{"compound": "Al2Ni", "space_group": "Cmcm", "method": "LAK", "density of states within about 0.2 eV of the Fermi level [states/eV per atom]": 0.379}
{"compound": "TaW3", "space_group": "Cmmm", "method": "GGA-PBE", "density of states within about 0.2 eV of the Fermi level [states/eV per atom]": 0.388, "mean Fermi velocity [10⁵ m/s]": 7.204}
{"compound": "L21 Pd2MnSb", "system": "uniaxial strain ∥ [001]: +1.6%, transverse dimensions constant", "method": "r2SCAN+rVV10", "density of states within about 0.2 eV of the Fermi level [states/eV per atom]": 0.333, "mean Fermi velocity [10⁵ m/s]": 6.659, "spin polarisation near the Fermi level [%]": -8.00, "largest spin moment on one atom [μB]": 4.199, "experiment": "unstrained Pd2MnSb (Fm-3m): ordered moment 4.4 μB (for Mn, magnetic and neutron diffraction study)"}
{"compound": "TiZrHf2N4", "space_group": "Cm", "system": "+1.5% (001) biaxial strain", "method": "GGA-PBE", "density of states within about 0.2 eV of the Fermi level [states/eV per atom]": 0.363}
{"compound": "TiZrTe4", "space_group": "P-3m1", "method": "LDA (VWN)", "density of states within about 0.2 eV of the Fermi level [states/eV per atom]": 0.420}
{"compound": "NiSi2", "space_group": "Fm-3m", "method": "GGA-PBE", "density of states within about 0.2 eV of the Fermi level [states/eV per atom]": 0.300, "mean Fermi velocity [10⁵ m/s]": 6.835}
{"compound": "V2ThH2", "space_group": "P6/mmm", "system": "keeping the ThCu2H2 lattice", "method": "r2SCAN+rVV10", "density of states within about 0.2 eV of the Fermi level [states/eV per atom]": 0.903}
{"compound": "Ga4NP2As", "space_group": "R3m", "method": "r2SCAN meta-GGA", "density of states within about 0.2 eV of the Fermi level [states/eV per atom]": 0.052}
{"compound": "Zn2GaSi", "space_group": "Fm-3m", "system": "at 4 GPa", "method": "GGA-PBE", "remark": "doubtful: the k-mesh, or the interpolation on it, may be too coarse", "density of states within about 0.2 eV of the Fermi level [states/eV per atom]": 0.412, "mean Fermi velocity [10⁵ m/s]": 10.93}
{"compound": "NbTiO4", "space_group": "P-4m2", "method": "GGA-PBEsol", "density of states within about 0.2 eV of the Fermi level [states/eV per atom]": 0.668, "spin polarisation near the Fermi level [%]": 85.54, "largest spin moment on one atom [μB]": 0.482}
{"compound": "NaAlSi", "space_group": "P4/nmm", "system": "+1.5% uniaxial strain along [001], other dimensions held", "method": "GGA-PBEsol", "density of states within about 0.2 eV of the Fermi level [states/eV per atom]": 0.144}
{"compound": "Gd2GeSi", "space_group": "Amm2", "system": "+1.6% (001) biaxial strain", "method": "GGA-PBEsol", "density of states within about 0.2 eV of the Fermi level [states/eV per atom]": 0.728, "mean Fermi velocity [10⁵ m/s]": 3.158, "spin polarisation near the Fermi level [%]": -26.15, "largest spin moment on one atom [μB]": 6.868, "energy relative to the unstrained cell [meV/atom]": 6.358, "mean in-plane stress, positive in tension [GPa]": 2.970}
{"compound": "PtNi3Si4", "space_group": "Pm", "method": "GGA-PBEsol", "density of states within about 0.2 eV of the Fermi level [states/eV per atom]": 0.267}
{"compound": "Pb3Ca", "space_group": "Pm-3m", "method": "SCAN", "remark": "doubtful", "density of states within about 0.2 eV of the Fermi level [states/eV per atom]": 0.352, "mean Fermi velocity [10⁵ m/s]": 5.563}
{"compound": "P", "space_group": "Cmce", "system": "under biaxial strain of +2.4% in the (010) plane, other dimensions fixed", "method": "DFT-LDA", "density of states within about 0.2 eV of the Fermi level [states/eV per atom]": 0.045}
{"compound": "tetragonal GaMn3", "system": "+1% [100] uniaxial strain", "method": "GGA-PBE", "density of states within about 0.2 eV of the Fermi level [states/eV per atom]": 0.721, "mean Fermi velocity [10⁵ m/s]": 3.133, "spin polarisation near the Fermi level [%]": -51.93, "largest spin moment on one atom [μB]": 3.171, "experiment": "unstrained GaMn3 (I4/mmm): ordered moment 2 μB (powder, for Mn, neutron diffraction)"}